Calculations on CaMgOS (space group R3m) with PET-OMat-S (machine-learned potential) yield an atomic volume of 16.0 Å³ per atom.

With PET-OMAD-S (machine-learned potential), we obtain for Al$_7$Ga$_2$P$_3$As$_6$ (space group Cm) (-3% [100] uniaxial strain) an atomic volume of 21.7 Å³ per atom.

With r2SCAN, we obtain for ordered Mg$_{0.5}$Zn$_{0.5}$O (space group P3m1) an atomic volume of 11.8 Å³ per atom.

With GFN1-xTB (tight binding), we obtain for Zr2WMoS8 (space group Pm) (+2% biaxial strain in the (001) plane) (remark: doubtful: it relaxed to a cell whose proportions differ from the given one's by over 8%) an atomic volume of 19.7 Å³ per atom.

Calculations on Sn$_3$PbSe$_2$Te$_2$ (space group I4/mmm) (-3% (001) biaxial strain) with LDA yield an atomic volume of 26.7 Å³ per atom.

Calculations on HfWO$_4$ (space group Cmmm) (-0.5% (001) biaxial strain) with PET-OMAD-S (machine-learned potential) yield an atomic volume of 11.8 Å³ per atom.

With r2SCAN, we obtain for indium fluoride (space group R$\bar{3}$c) an atomic volume of 14.6 Å³ per atom. Measurements on it find a volume of 15.19 Å³/atom (diffraction).

Calculations on ordered Sn$_{0.5}$Ge$_{0.5}$Se (space group R$\bar{3}$m) (+0.75% [1$\bar{1}$00] uniaxial strain) with PET-OMAD-S (machine-learned potential) yield an atomic volume of 23.8 Å³ per atom.

Calculations on θ-Ga$_2$Cu with PET-OMat-S (machine-learned potential) yield an atomic volume of 17.0 Å³ per atom. Measurements on it find a volume of 15.59 Å³/atom (diffraction).

With PBEsol, we obtain for gallium-II (space group I$\bar{4}$3d) an atomic volume of 17.8 Å³ per atom. Experiment gives Ga (Cmcm) a volume of 18.68 Å³/atom (257 K, diffraction).

Calculations on ScBN$_2$ (space group R$\bar{3}$m) with PBE yield an atomic volume of 8.4 Å³ per atom.

Calculations on ordered Sn$_{0.2}$Si$_{0.8}$C (space group P3m1) (+0.8% (0001) biaxial strain) with PET-OMAD-S (machine-learned potential) yield an atomic volume of 11.6 Å³ per atom.